First-principles data

Measurements on Sn (Fd-3m) find a volume of 34.19 Å³/atom (diffraction).
Task: estimate the WC result for α-Sn [Fd-3m].
Answer: cell volume per atom 35.5 A^3/atom

Q: What does GFN1-xTB (tight binding) give for WTi2V2C5 [R3m] (+0.8% biaxial strain in the (0001) plane)?
A: The cell volume per atom is 9.2 A^3/atom.

Task: estimate the DFT-LDA result for Rb₂NaBiCl₆ [P4/mmm, #123] ((001) in-plane biaxial strain of -1%).
Answer: cell volume per atom 29.9 A^3/atom

Q: What does SevenNet-0 (machine-learned potential) give for Ga₆AsN₅ [P31m, #157] ((0001) in-plane biaxial strain of -0.8%)?
A: The cell volume per atom is 13.3 A^3/atom.

Q: What does DFT (PBEsol) give for ordered Si₁.₅Ge₀.₅C [Pmm2, #25] (remark: doubtful: the k-mesh, or the interpolation on it, may be too coarse)?
A: The cell volume per atom is 13.1 A^3/atom.

Q: What does PBE+D3 give for CdZnSe2 [P-4m2]?
A: The cell volume per atom is 25.3 A^3/atom.

In experiments on AgBr (Fm-3m), the volume is 24.04 Å³/atom (diffraction).
Q: What does vdW-DF-C09 give for AgBr [F-43m]?
A: The cell volume per atom is 28.6 A^3/atom.

When unstrained Ni (Fm-3m) is measured, the volume is 10.94 Å³/atom (diffraction).
Q: What does PET-OMat-S (machine-learned potential) give for Ni [Fm-3m, #225] (uniaxial strain ∥ [110]: -1.5%)?
A: The cell volume per atom is 10.7 A^3/atom.